B-V2O5 (space group C2/c)
functional: HSE06 hybrid DFT
a-axis length: 11.76 Å
unit-cell edge length b: 4.644 Å
unit cell dimension c: 5.391 Å
∠(a, c) of the conventional cell: 103.7 °
experiment: a = 11.964, b = 4.699, c = 5.325 Å (powder, on the paper's own axes)

γ-InSe, In-site Al (site 2 of 2), 12.5% Al-doped
functional: HSE06+D3
a-axis length: 3.990 Å
unit cell dimension c: 25.65 Å
average bond length at the dopant site (4 nearest neighbors): 2.506 Å
change in average atomic volume: -1.964 %

ordered PbS0.25Se0.5Te0.25 (space group R3m, No. 160), Pb-site Na (next to 3 Se and 3 Te), 1 in every 16 substituted
functional: r2SCAN meta-GGA
a-axis length: 4.363 Å
unit cell dimension c: 43.03 Å
average bond length at the dopant site (6 nearest neighbors): 3.119 Å
change in average atomic volume: -1.430 %

ordered GeSe0.25Te0.75 (space group Cm, No. 8)
functional: r2SCAN meta-GGA
a-axis length: 7.728 Å
unit-cell edge length b: 4.127 Å
unit cell dimension c: 13.91 Å

24R-SiC, Si-site Li (site 4 of 8), 12.5% Li-doped
functional: r2SCAN meta-GGA
a-axis length: 3.074 Å
unit cell dimension c: 63.23 Å
average bond length at the dopant site (4 nearest neighbors): 2.220 Å
change in average atomic volume: 4.309 %

Zr2InSn (space group P4/mmm, No. 123)
functional: r2SCAN meta-GGA
a-axis length: 4.488 Å
unit cell dimension c: 4.380 Å

Sr2ZnNSb (space group P21/m, No. 11), Zn-site Cd, 1 in every 8 substituted
functional: r2SCAN meta-GGA
a-axis length: 7.145 Å
unit-cell edge length b: 4.212 Å
unit cell dimension c: 8.843 Å
avg. dopant–NN distance: 2.126 Å
change in average atomic volume: 0.964 %

ordered Ba0.5Sr0.5AgZn (space group P-3m1, No. 164)
functional: r2SCAN meta-GGA
a-axis length: 4.636 Å
unit cell dimension c: 8.851 Å

LaPt3Sb (space group I4mm, No. 107)
functional: r2SCAN meta-GGA
a-axis length: 4.216 Å
unit cell dimension c: 11.81 Å

Pt3NiAl5 (space group P3m1, No. 156)
functional: r2SCAN meta-GGA
a-axis length: 4.147 Å
unit cell dimension c: 10.10 Å
crystal density: 8.603 g cm⁻³
average nearest-neighbor distance: 2.510 Å
smallest interatomic separation: 2.477 Å

Ti3Co (space group Imm2, No. 44)
functional: DFT (PBEsol)
a-axis length: 2.854 Å
unit-cell edge length b: 8.754 Å
unit cell dimension c: 4.752 Å
crystal density: 5.665 g cm⁻³
average nearest-neighbor distance: 2.414 Å
smallest interatomic separation: 2.394 Å

Ba3YHf2O9 (space group P-3m1, No. 164), Ba-site K (site 1 of 2), 16.7% K-doped
functional: r2SCAN meta-GGA
a-axis length: 6.020 Å
unit cell dimension c: 7.368 Å
average bond length at the dopant site (12 nearest neighbors): 3.031 Å
change in average atomic volume: -0.144 %

Zr6InC (space group R-3), N substituting for C, 1 in 4
functional: r2SCAN meta-GGA
a-axis length: 8.630 Å
unit cell dimension c: 7.792 Å
average bond length at the dopant site (6 nearest neighbors): 2.250 Å
change in average atomic volume: -0.549 %

Ca2Pt3InAl4 (space group P-4m2, No. 115), In-site Hg, 1 in every 4 substituted
functional: r2SCAN meta-GGA
a-axis length: 4.261 Å
unit cell dimension c: 10.76 Å
average bond length at the dopant site (8 nearest neighbors): 2.826 Å
change in average atomic volume: -0.145 %

Ca3In12Sn (space group P4/mmm, No. 123)
functional: r2SCAN meta-GGA
a-axis length: 4.660 Å
unit cell dimension c: 19.20 Å

YSc2S3 (space group P-3m1, No. 164)
functional: r2SCAN meta-GGA
a-axis length: 3.758 Å
unit cell dimension c: 9.223 Å
crystal density: 4.048 g cm⁻³
average nearest-neighbor distance: 2.637 Å
smallest interatomic separation: 2.615 Å

ordered Ba0.2Ca0.8Pd (space group P4/mmm, No. 123)
functional: r2SCAN meta-GGA
a-axis length: 3.582 Å
unit cell dimension c: 17.81 Å

Co3Al3Si4 (space group Im-3m, No. 229), Al-site Zn, 1 in every 12 substituted
functional: r2SCAN meta-GGA
a-axis length: 8.038 Å
average bond length at the dopant site (4 nearest neighbors): 2.440 Å
change in average atomic volume: 0.038 %

beta-MoGe2 (space group I4/mmm, No. 139), Mo-site Y, 1 in every 9 substituted
functional: DFT (PBEsol)
a-axis length: 3.333 Å
unit cell dimension c: 8.313 Å
average bond length at the dopant site (10 nearest neighbors): 2.815 Å
change in average atomic volume: 3.754 %

SrMg2AuGa (space group I4mm, No. 107)
functional: r2SCAN meta-GGA
a-axis length: 4.478 Å
unit cell dimension c: 11.91 Å

KGdS2 (space group R-3m, No. 166)
functional: DFT (PBEsol)
a-axis length: 4.040 Å
unit cell dimension c: 21.74 Å
experiment: a = 4.075, c = 21.89 Å (α-NaFeO2 type, X-ray diffraction)

ordered In0.5Ga0.5Sb (space group R3m, No. 160), In-site Ge (site 2 of 2), 1 in every 8 substituted
functional: r2SCAN meta-GGA
a-axis length: 4.478 Å
unit cell dimension c: 44.06 Å
average bond length at the dopant site (4 nearest neighbors): 2.720 Å
change in average atomic volume: -0.476 %

ZnVAlO4 (space group Imma)
functional: r2SCAN meta-GGA
a-axis length: 5.721 Å
unit-cell edge length b: 5.822 Å
unit cell dimension c: 8.432 Å

IrIn6 (space group P4/mmm, No. 123), In-site Mg (site 1 of 3), 1 in every 24 substituted
functional: r2SCAN meta-GGA
a-axis length: 4.603 Å
unit cell dimension c: 7.849 Å
average bond length at the dopant site (12 nearest neighbors): 3.254 Å
change in average atomic volume: -1.409 %